Computed values

LaRh$_2$B$_2$N in No. 139 | r²SCAN+D3(BJ)-ATM | atomic volume 12.5 Å3/atom
ordered Sr$_{0.5}$Ca$_{0.5}$F$_2$ in No. 141 | DFT-PBEsol | atomic volume 14.6 Å3/atom
SbNO in Cc | DFT-PBEsol | atomic volume 20.2 Å3/atom
SrAlGaS4 in I222 | optB88-vdW | atomic volume 23.7 Å3/atom
zinc metavanadate (ZnV$_2$O$_6$) in No. 38, (001) plane strained biaxially by +2% | DFT-r2SCAN | atomic volume 15.1 Å3/atom; vs experimental value: unstrained ZnV2O6 (C2): volume 11.07 Å³/atom (diffraction)
CrCu$_5$ in No. 65 | DFT-r2SCAN (remark: not the ground state) | atomic volume 12.1 Å3/atom
NaBeAs in No. 129 | DFT-r2SCAN | atomic volume 17.2 Å3/atom; vs experimental value: NaBeAs (P63/mmc): volume 18.85 Å³/atom (diffraction)
BeZnGe$_2$N$_4$ in No. 82 | PET-OMat-S (machine-learned potential) | atomic volume 10.5 Å3/atom
In2AlGaTe4 in I-42m | HISS | atomic volume 30.8 Å3/atom
ordered In$_{0.75}$Al$_{0.25}$As in No. 160, uniaxially strained by +2.4% along [11$\bar{2}$0] | HSE12s | atomic volume 27.2 Å3/atom
Be2F3I in Cm | r²SCAN+D3(BJ) | atomic volume 19.0 Å3/atom
zinc germanium arsenide (ZnGeAs$_2$) in No. 160 | PET-OMat-S (machine-learned potential) | atomic volume 23.8 Å3/atom; vs experimental value: ZnGeAs2 (I-42d): volume 22.40 Å³/atom (diffraction)
Mg$_6$AlSn in No. 38 | DFT-HSE06 | atomic volume 22.0 Å3/atom
CdSiAs2 in P-4m2 | LAK | atomic volume 25.2 Å3/atom
ScNb3Zr2 in P-62m | r²SCAN+SOC | atomic volume 20.7 Å3/atom
In$_4$As$_2$NP in No. 8 | DFT-HSE06 | atomic volume 24.1 Å3/atom